2H-MoTe$_{2}$ [P6$_{3}$/mmc]
functional: rev-vdW-DF2
length of lattice vector a: 3.534 Å
c-axis length: 14.06 Å
measured: a = 3.52, c = 13.91 Å (single crystal, 100 K, single-crystal X-ray diffraction)

AsMgPSi [I2$_{1}$2$_{1}$2$_{1}$]
functional: DFT (PBEsol)
remark: doubtful
ε$_{∞}$ (isotropic average): 9.550
mean long-wavelength refractive index: 3.090